Calculated properties

| crystal | symmetry | system | theory | remark | result | lab value |
|---|---|---|---|---|---|---|
| hexagonal Pt$_6$ZrSi$_6$ | P6/mmm | - | TPSS | doubtful: it includes the strain energy of another functional's geometry | formation energy -0.43 eV per atom | - |
| rhombohedral MgGePAs | R3m | - | PBE+SOC | - | density of states within about 0.2 eV of the Fermi energy 0.332 states/eV per atom; avg. Fermi velocity v$_F$ 3.104 10⁵ m/s | - |
| rhombohedral TiWCSi | R3m | - | PET-MAD-S 1.6 (machine-learned potential) | - | lowest q = 0 optical phonon frequency ν$_{opt}$ (minus sign if imaginary) 175.9 cm-1 | - |
| hexagonal HfW$_3$S$_8$ | P$\bar{6}$m2 | - | r²SCAN+rVV10 | - | density of states within about 0.4 eV of the Fermi energy 0.092 states/eV per atom | - |
| triphylite (LFP) | - | biaxial ε$_∥$ = +0.8%, (100) plane | DFT-PBE | not the ground state | volume per atom 10.7 Å³ per atom | unstrained LiFePO4 (Pnma): volume = 10.39 Å³/atom (293 K, diffraction) |
| gallium phosphide | - | two-dimensional (2D) nanosheet | PBE+D3(BJ) | - | E$_{vac}$ − E$_{CBM}$ 4.15 eV | - |
| tetragonal NaLiO | P4/nmm | - | DFT (LDA) | - | formation energy -1.79 eV per atom | - |
| trigonal AlLaP$_2$ | P3m1 | - | DFT-PBEsol | - | formation energy -0.59 eV per atom | - |
| monoclinic SiGe$_2$N$_4$ | P2$_1$/m | - | DFT-PBEsol | - | calculated band gap 2.62 eV | - |
| GeS | R3m | +1% uniaxial strain along [0001] | DFT-PBEsol | - | a-axis lattice constant 3.752 Å; mass per unit volume 4.471 g/cc; mean nearest-neighbour distance 2.550 Å; smallest first-neighbour distance of germanium 2.550 Å; average transverse strain -0.215 % | unstrained GeS (amorphous): density = 3.31 g/cm³ |
| silver | - | at a pressure of 1.5 GPa | PBE+D3(BJ) | - | volume per atom 16.6 Å³ per atom | Ag (Fm-3m) at ambient pressure: volume = 16.87 Å³/atom (diffraction) |
| GeSn2N4 | P21/m | - | HSE06@PBE | - | calculated band gap 2.06 eV | - |
| rhombohedral PtRh | R$\bar{3}$m | +1.6% biaxial strain in (0001), no Poisson relaxation | DFT (LDA) | - | density of states within about 0.2 eV of the Fermi energy 1.723 states/eV per atom; avg. Fermi velocity v$_F$ 4.184 10⁵ m/s | - |
| tetragonal ordered Cs$_{0.5}$Rb$_{0.5}$I | P4/mmm | - | PBE+D3(BJ) | - | bulk modulus B 13 GPa | - |
| tetragonal CuBa$_2$HgO$_4$ | P4/mmm | +1.5% strain applied along the [100] axis | DFT-PBEsol | - | c-axis lattice parameter 9.545 Å; mass per unit volume 6.956 g/cc; mean nearest-neighbour distance 2.138 Å; smallest first-neighbour distance of barium 2.690 Å; maximum first-shell Ba–neighbour separation r$_{max}$ 2.895 Å | unstrained CuBa2HgO4 (tetragonal Hg-1201, P4/mmm): a = 3.87, c = 9.51 Å |
| WSeTe | - | two-dimensional (2D) nanosheet, +3% uniaxial strain along the shortest lattice vector | vdW-DF2 | - | WF 5.18 eV | - |
| orthorhombic Rh$_2$ReYSi$_2$ | Cmmm | - | SCAN | - | density of states within about 0.2 eV of the Fermi energy 0.656 states/eV per atom | - |
| wurtzite silicon carbide | - | -0.75% strain applied along the [11$\bar{2}$0] axis | GLLB-SC | - | directionally averaged hole effective mass (harmonic mean) 0.702 m0 | unstrained SiC (α, hexagonal, P63mc): hole mass = 1 m_e |
| monoclinic VTi$_2$HfO$_8$ | P2 | biaxial ε$_∥$ = +0.8%, (010) plane | DFT-PBEsol | - | maximum first-shell Ti–neighbour separation r$_{max}$ 2.118 Å; perpendicular strain ε$_⊥$ along the (010) normal -0.811 % | - |
| Ca2PbHfO6 | I4/m | - | DFT-PBE | - | formation energy -2.50 eV per atom | - |
| orthorhombic Sc$_2$YN$_3$ | Immm | - | MACE-MPA-0 (machine-learned potential) | - | formation energy -1.84 eV per atom | - |
| orthorhombic ordered Sn$_{0.5}$Si$_{0.5}$O$_2$ | Cmmm | biaxial ε$_∥$ = +0.8%, (001) plane | DFT-PBE | - | volume per atom 10.3 Å³ per atom | - |
| trigonal Mn$_2$MgTe$_3$ | P$\bar{3}$m1 | - | DFT-PBEsol | doubtful: the gap is so narrow that the bands may be crossed or inverted | calculated band gap 0.02 eV | - |
| rhombohedral bismuth ferrite | - | biaxial ε$_∥$ = -0.5%, (0001) plane | DFT-PBE | - | maximum local spin moment 3.696 Bohr magnetons; energy difference ΔE with respect to the unstrained lattice 0.672 meV per atom; ⟨σ$_∥$⟩ (tension positive) -1.423 GPa | unstrained BiFeO3 (rhombohedrally distorted perovskite, R3c): ordered moment = 4.11 μB (single crystal, for Fe) |